Task: estimate the PBEsol result for intermetallic Sr2AlAu in Amm2, no. 38.
Answer: electron-phonon resistivity at 300 K 35.8 μΩ-cm

Q: What does HISS+SOC give for B3PSb2 in P3m1?
A: The V/N is 15.5 Å^3/atom.

Q: What does PBEsol give for InGa2AlSb4 in Amm2 (-3% biaxial strain in the (100) plane) (remark: without LO-TO splitting)?
A: The highest-frequency Γ mode without LO–TO splitting is 323 cm-1.

Task: estimate the PBEsol result for SnCu4GeS6 in Cm, no. 8 (+2% equibiaxial strain in (100)).
Answer: V/N 19.2 Å^3/atom

Q: What does WC give for intermetallic Ti3TaSn2 in P-3m1, no. 164?
A: The V/N is 17.7 Å^3/atom.

Q: What does rev-vdW-DF2 give for intermetallic Li3Tl in Fm-3m, no. 225 (+1% equibiaxial strain in (111)) (remark: without LO-TO splitting)?
A: The highest-frequency Γ mode without LO–TO splitting is 347 cm-1.

Q: What does PET-MAD-S 1.6+D3(BJ) (machine-learned potential) give for CaSiAs2 in I-42d, no. 122 (remark: doubtful: the cell is unstable against strain in DFT)?
A: The elastic stiffness coefficient c11 is 132.5 GPa, the elastic stiffness coefficient c12 is 51.48 GPa, the elastic stiffness coefficient c13 is 35.13 GPa, the elastic stiffness coefficient c33 is 46.88 GPa and the elastic stiffness coefficient c44 is 21.62 GPa.

Task: estimate the PBEsol+DMFT result for titanium cobalt nitride (Ti2CoN) in Cmcm, no. 63.
Answer: maximum long-time d-shell magnetic moment in the paramagnetic phase 0.212 μB, maximum equal-time d-shell moment 1.579 μB and QP mass enhancement 1.310

Task: estimate the HSE06 result for VNbGaCrO8 in Cm, no. 8.
Answer: total magnetic moment per atom 0.25 μB/atom

Task: estimate the mBJ result for Be5Se2Te3 in I-4m2, no. 119.
Answer: hole eff. mass (directional harmonic avg.) 0.397 mₑ

Q: What does r2SCAN give for intermetallic HfPt2Ag in P4/mmm, no. 123?
A: The V/N is 17.0 Å^3/atom.

Task: estimate the PET-OMAD-S (machine-learned potential) result for intermetallic NbRh2Zn in Fm-3m, no. 225.
Answer: V/N 14.4 Å^3/atom

Task: estimate the PBEsol result for potassium rubidium chloride (K3RbCl4) in Cmmm, no. 65.
Answer: computed E_gap 5.02 eV

Q: What does HSE06 give for Tl3Y3S3TeSe2 in Cm, no. 8 (remark: doubtful)?
A: The average electron effective mass is 1.02 mₑ.

Task: estimate the vdW-DF-cx result for Mg3NSb in Pm-3m (+1.6% biaxial strain in the (001) plane, other dimensions held).
Answer: computed E_gap 0.73 eV
Experiment gives Mg3NSb (Pm-3m) a smallest direct gap of 1.3 eV (film, 295 K, optical absorption onset).

Q: What does r²SCAN+D3(BJ)-ATM give for Li2O in Pnma (+2.4% biaxial strain in the (001) plane, other dimensions held) (remark: without LO-TO splitting)?
A: The highest-frequency Γ mode without LO–TO splitting is 676 cm-1.
When unstrained Li2O (antifluorite, Fm-3m) is measured, the highest zone-centre phonon is 520 cm⁻¹ (powder, Raman spectroscopy).

Task: estimate the HSE06 result for vanadium indium aluminum carbide (V4InAlC2) in P-6m2, no. 187.
Answer: V/N 12.3 Å^3/atom

Task: estimate the HSE06 result for intermetallic Ir4Cu3 in R3, no. 146 (at p = 20 GPa).
Answer: computed E_gap 0.00 eV

Q: What does LAK give for lanthanum gallium selenide (LaGaSe2) in Pmn2_1, no. 31?
A: The heat of formation is -1.51 eV/atom.

Task: estimate the rVV10 result for molybdenum tungsten telluride (MoWTe4) in Pmm2, no. 25.
Answer: V/N 28.9 Å^3/atom

Task: estimate the LDA result for NiAs-type NbS (+3% equibiaxial strain in (10-10)).
Answer: V/N 15.6 Å^3/atom
As measured, unstrained NbS (P63/mmc) has a volume of 15.42 Å³/atom (diffraction).

Task: estimate the TPSS result for potassium thallium selenide (KTlSe3) in Cmc2_1, no. 36.
Answer: hole eff. mass (directional harmonic avg.) 0.932 mₑ

Task: estimate the PBEsol result for yttrium rhodium antimonide (Y2Rh2Sb) in Immm, no. 71.
Answer: DOS within ~0.2 eV of EF 0.464 states/eV per atom, Voigt–Reuss–Hill shear modulus 37.29 GPa, modulus of elasticity (Hill average) 101.5 GPa, unscreened plasma energy averaged over polarisation directions 3.670 eV, bulk resistivity × MFP, directional mean 18.94 10⁻¹⁶ Ω m² and Poisson's ratio from the Hill-averaged bulk and shear moduli 0.361

Task: estimate the r2SCAN result for SnCa2Se2S2 in Pbam, no. 55.
Answer: heat of formation -1.57 eV/atom